formula & space group & case & method & calculated Eg (direct) [eV] & expt. \\
\hline
indium gallium aluminum phosphide In3Ga2Al3P8 & Cm, #8 & - & PBE0@PBE & 2.824 & - \\
magnesium zinc selenide MgZnSe2 & Cm, #8 & +0.8% equibiaxial strain in (100) & HSE06@PBE & 2.872 & - \\
low-cristobalite GaPO4 & - & +1.6% axial strain in the [010] direction & mBJ & 7.633 & unstrained GaPO4 (P3121): band gap 7.1 eV \\
In4BrClI2 & Cm, #8 & pressurized to 1 GPa & r2SCAN meta-GGA & 1.391 & - \\